Computed values

- HfVN2 (P-6m2, hexagonal): vdW-DF-cx calculated energy gap 0.00 eV
- alpha-GeSe (Pnma), sheet, 3 layers: HSE06@PBE calculated energy gap 1.38 eV; vs expt.: GeSe (Pnma): band gap 1.26 eV (nanostructure, 4 layers, diffuse reflectance)
- Na3HF2 (C2/m, monoclinic), (001) face, 19.0 Å thick: DFT-PBE calculated energy gap 3.87 eV
- rubidium metaarsenite (Pbcm, orthorhombic): DFT-r2SCAN calculated energy gap 4.27 eV
- VMn2Si (Fm-3m, cubic), (110) face, 4.0 Å thick: DFT-PBE (remark: doubtful) calculated energy gap 0.00 eV
- K2NiF4-type Sr2CrO4, (001) face, 18.8 Å thick: DFT-PBE calculated energy gap 0.00 eV; vs expt.: Sr2CrO4 (I4/mmm): band gap 0.3 eV (film, in-plane optical conductivity)
- indium antimonide, (110) face, 14.1 Å thick: PBE+D3(BJ) calculated energy gap 0.41 eV; vs expt.: bulk InSb (sphalerite, F-43m): band gap 0.18 eV (at Γ)
- ordered In0.5Ga0.5Se (P-3m1, trigonal): HSE06@PBE calculated energy gap 1.03 eV
- tetragonal strontium disilicide, (100) face, 8.8 Å thick: DFT-PBEsol calculated energy gap 0.00 eV; vs expt.: bulk SrSi2 (SrSi2 type, P4332): band gap 0.04 eV (thermal gap from carrier density at 180-300 K, Hall carrier density)
- aluminum, (001) face, 10.0 Å thick: optB88-vdW calculated energy gap 0.00 eV; vs expt.: bulk Al (Fm-3m): band gap 0 eV (a metal, no gap)
- B11 TiCu, (100) face, 7.7 Å thick: DFT-PBE calculated energy gap 0.00 eV
- CaCd3, (111)-oriented film, about 13 Å thick, with bismuth in place of the outermost calcium: WC calculated energy gap 0.00 eV
- lithium tetraselenophosphate (I-42m, tetragonal), (100) face, 6.0 Å thick: DFT-HSE06 calculated energy gap 2.85 eV
- B2Te5 (I4/m, tetragonal), (100) face, 3.8 Å thick: DFT-r2SCAN (remark: doubtful: the cell's symmetry or starting geometry may have kept it from a lower structure) calculated energy gap 0.00 eV
- AgCuAl2 (R3m), (11-20) surface, 5.8 Å film: DFT-PBE calculated energy gap 0.00 eV
- CoPtCu (P3m1): DFT-PBE calculated energy gap 0.00 eV
- 1T-hafnium disulfide: DFT-PBEsol calculated energy gap 0.75 eV; vs expt.: band gap 1.96 eV (1T octahedral layered)
- ordered Sn0.25Si0.75 (Cm, monoclinic): HSE06@PBE calculated energy gap 0.68 eV
- SnGe2SeTe2 (P3m1, trigonal), (11-20) face, 6.3 Å thick: HSE06@PBE calculated energy gap 0.63 eV
- tetragonal thallium indium diselenide: DFT-PBE calculated energy gap 0.67 eV; vs expt.: band gap 1.1 eV
- Sb4SSe2Te3 (Cm), sheet, 1 layer: HSE06@PBE calculated energy gap 1.04 eV
- MgCuSe2 (Pmn21): DFT (LDA) calculated energy gap 0.00 eV
- ordered Ge0.25Si0.75O2 (Immm, orthorhombic): HSE06@PBE calculated energy gap 5.50 eV
- 1T-tin disulfide, 2D form, 4 layers thick: rVV10 calculated energy gap 1.18 eV; vs expt.: SnS2 (P-3m1): band gap 2.27 eV (monolayer)
- BGaAlP3 (Imm2), (010) surface, 3.6 Å film: DFT-r2SCAN calculated energy gap 1.55 eV
- In4Sb3N (P-43m, cubic): PBEsol+SOC calculated energy gap 0.00 eV
- ordered Sb2Se1.5Te1.5 (Pm, monoclinic), 2D form, 2 layers thick: DFT-HSE06 calculated energy gap 0.79 eV; vs expt.: bulk Sb2Se1.5Te1.5 (alloy): optical gap 0.09 eV (optical properties)
- gamma-aluminum hydride, (010) face, 3.7 Å thick: HSE03 calculated energy gap 4.12 eV; vs expt.: bulk AlH3 (R-3c): optical gap 3.72 eV (powder, UV-vis diffuse reflectance absorption edge)
- iron (Fm-3m, cubic), (001) face, 18.7 Å thick: WC (remark: doubtful) calculated energy gap 0.00 eV; vs expt.: bulk Fe (Im-3m): band gap 0 eV (a metal, no gap)
- CuZn (R-3m, rhombohedral): DFT-PBEsol calculated energy gap 0.00 eV; vs expt.: CuZn (Pm-3m): band gap 0 eV (metallic, no gap)
- ordered Sn0.5Si0.5O2 (C2221, orthorhombic), (110) face, 10.2 Å thick: DFT-PBE calculated energy gap 2.47 eV
- lautite (CuAsS), (100) face, 11.3 Å thick: rSCAN calculated energy gap 0.28 eV